| compound | symmetry | case | method | remark | result | experiment |
|---|---|---|---|---|---|---|
| InGa2AlSb4 | Cm | - | GGA-PBEsol | - | lattice constant a 14.60 Å; lattice constant b 4.399 Å; lattice constant c 7.616 Å; density 5.300 g/cm³; mean distance to the nearest neighbour 2.666 Å; β of the conventional cell 100.0 ° | - |
| ordered In0.8Al0.2N | R3m | - | GGA-PBE | - | volume 15.0 Å³ per atom | - |
| VMnCsF6 | Imma | - | PBE+U | - | calculated gap between filled and empty bands at the mesh's k-points, which can be wider than the band gap (0 if under 0.1 eV) 2.35 eV | - |
| PtZrS2Se2 | - | freestanding sheet | r²SCAN | - | lowest optical phonon at the zone centre (negative if imaginary) 69.07 cm⁻¹ | - |
| ordered GaP0.25As0.75 | Amm2 | - | PET-OMat-S (machine-learned potential) | - | lowest optical phonon at the zone centre (negative if imaginary) 56.52 cm⁻¹ | - |
| ordered Sn0.25Si0.75 | Pm | constrained to the GeSi3 lattice | SevenNet-l3i5 (machine-learned potential) | - | lowest optical phonon at the zone centre (negative if imaginary) 45.06 cm⁻¹ | - |
| GaInPAs | R3m | - | GGA-PBEsol | - | density 5.019 g/cm³; mean distance to the nearest neighbour 2.427 Å; lattice constant a 4.080 Å; lattice constant c 19.99 Å; mean distance from the Ga site to its 4 nearest neighbours 2.451 Å | - |
| AgRu | P-6m2 | - | WC | - | calculated band gap 0.00 eV | - |
| fcc Cu | - | - | RPBE | - | elastic constant C44 70.11 GPa; Poisson's ratio (Hill average) 0.334; longitudinal speed of sound in a polycrystal 4.643 km/s; transverse speed of sound in a polycrystal 2.316 km/s; elastic Debye temperature 333.3 K | C44 = 75 GPa (from elastic measurements), Poisson's ratio = 0.34 (fcc, 298 K), longitudinal speed of sound = 5.01 km/s (approximate), transverse speed of sound = 2325 m/s (293 K), Debye temperature = 315 K (3-layer polytype, calorimetric, fitted where Cm = half of 3R) |
| PbGe7 | P3m1 | +1% axial strain in the [0001] direction | AM05+SOC | - | density of states within about 0.2 eV of the Fermi level 0.153 states/eV per atom | - |
| Cd3SnSe2Te2 | C2/m | +1% equibiaxial strain in (001) | PET-OMAD-S (machine-learned potential) | - | energy relative to the unstrained cell 1.463 meV/atom; mean in-plane stress, positive in tension 0.915 GPa | - |
| Pb2NBr | - | freestanding sheet | r²SCAN | - | electron affinity 4.71 eV | - |
| ordered Mg0.5Zn0.5O | R3m | 2 GPa | GGA-PBEsol | - | lowest optical phonon at the zone centre (negative if imaginary) 113.9 cm⁻¹; mean electronic relative permittivity 3.843 | - |
| CdPbS2 | P3m1 | 1.5 GPa | GGA-PBE | - | lattice constant a 4.199 Å; lattice constant c 7.755 Å; density 5.380 g/cm³; mean distance to the nearest neighbour 2.612 Å; shortest distance from Pb to its first shell of neighbours 2.766 Å; longest distance from Pb to its first shell of neighbours 3.057 Å | - |
| PdCa2O2Cl2 | I4/mmm | - | GGA-PBEsol | doubtful | density of states within about 0.2 eV of the Fermi level 0.280 states/eV per atom | - |
| KH2PO3S | Cm | - | SevenNet-l3i5+D3(BJ) (machine-learned potential) | - | volume 14.2 Å³ per atom | volume = 14.40 Å³/atom (293 K, diffraction) |